Computed values

1. Ag$_3$Sn in P6$_3$/mmc: DFT (r2SCAN) volume per atom 18.9 A^3/atom; vs observed: Ag3Sn (Pmmn): volume = 18.49 Å³/atom (diffraction)
2. SiGe in P-4m2, +1% biaxial strain in the (100) plane: hybrid DFT (HSE06) c 11.19 Å, theoretical density 3.860 g/cm³, mean nearest-neighbor separation 2.400 Å, distance from germanium to the closest atom in its first coordination shell 2.408 Å, longest center-to-vertex distance in the Ge coordination polyhedron 2.454 Å, strain perpendicular to the (100) plane -0.403 %
3. La$_2$Te$_2$HF in P-6m2: hybrid DFT (HSE06) bulk elastic modulus 68 GPa
4. Sc5Ag4Si in P4/mmm: DFT (r2SCAN) ΔE$_f$ -0.34 eV per atom
5. Ta$_4$VMn$_5$ in P4/mmm: PET-OMat-S (machine-learned potential) (remark: without LO-TO splitting) highest phonon wavenumber at q = 0 (without LO–TO splitting) 334 cm-1
6. AuPbSeF in P4/nmm: DFT (LDA) hole conductivity effective mass (directional harmonic mean) 0.338 m0
7. W6Cu7 in R-3m, +1% uniaxial strain along [1-100]: hybrid DFT (HSE06) D(E) averaged from about 0.4 eV below to about 0.4 eV above E$_F$ 0.475 states/eV per atom
8. MgAuSn$_2$ in Cmcm: DFT (PBEsol) calculated VBM–CBM gap 0.00 eV
9. RuNi$_3$Al$_4$ in P4/mmm: SevenNet-0 (machine-learned potential) stiffness matrix element C44 63.91 GPa, Voigt-Reuss-Hill Poisson ratio ν$_{VRH}$ 0.393, longitudinal acoustic velocity (polycrystalline average) 6.033 km/s, transverse elastic wave velocity in the polycrystal 2.530 km/s, Θ$_D$ (elastic) 367.5 K
10. scheelite-type potassium pertechnetate in I4$_1$/a, under biaxial strain of +0.8% in the (001) plane: rSCAN electron effective mass 2.69 m0
11. ordered Sn$_{0.5}$GeSi$_{1.5}$N$_4$ in Cc: DFT (r2SCAN) ΔE$_f$ -0.62 eV per atom
12. Pb$_2$Nb$_2$O$_7$ in C2/m: DFT (PBEsol) ΔE$_f$ -2.19 eV per atom
13. Ga$_4$N$_2$AsSb in P3m1: hybrid DFT (HSE06) calculated VBM–CBM gap 0.00 eV
14. Nb$_2$In in I4/mmm: PBEsol+DMFT calculated VBM–CBM gap 0.00 eV
15. chalcopyrite magnesium germanium arsenide, under biaxial strain of +2.4% in the (100) plane: TASK hole conductivity effective mass (directional harmonic mean) 0.264 m0
16. MgSc$_2$Ir in P4/mmm: DFT (LDA) D(E) averaged from about 0.2 eV below to about 0.2 eV above E$_F$ 0.624 states/eV per atom, mean carrier speed at the Fermi energy 3.897 10⁵ m/s
17. BiFe$_2$F$_9$ in P321: PET-OMat-S (machine-learned potential) (remark: not the ground state; doubtful: it relaxed to a cell whose proportions differ from the given one's by over 8%; without LO-TO splitting) highest phonon wavenumber at q = 0 (without LO–TO splitting) 590 cm-1
18. Ga$_4$Al$_3$As$_7$ in R3, under 4 GPa pressure: SOGGA volume per atom 21.5 A^3/atom
19. ordered Hf$_{0.5}$Zr$_{0.5}$SeTe in P-3m1: OFR2 D(E) averaged from about 0.4 eV below to about 0.4 eV above E$_F$ 0.205 states/eV per atom
20. MgGa$_2$Te$_4$ in Aem2: HLE16 strong-absorption onset (α = 10 μm⁻¹) 2.140 eV, reflectance R at λ = 589 nm 28.00 %, 589 nm refractive index 3.177, extinction coefficient at 589 nm 0.451, 193 nm refractive index 1.745, extinction coefficient at 193 nm 1.847
21. ZrCrSb in Pnma: DFT (PBEsol) magnetic moment 0.00 Bohr magnetons per atom
22. cubic CaZrO3 in Pm-3m: DFT (PBEsol) calculated VBM–CBM gap 3.29 eV
23. C$_6$I$_2$N$_4$Te$_2$ in P2$_1$/c, under 6 GPa pressure: r2SCAN+D3(BJ) unit cell dimension a 3.495 Å, length of lattice vector b 7.323 Å, c 16.20 Å, theoretical density 5.277 g/cm³, mean nearest-neighbor separation 1.531 Å, mean Te-site bond distance (CN = 2) 2.007 Å
24. Co$_5$Pd in P-3m1: N12 ΔE$_f$ 0.09 eV per atom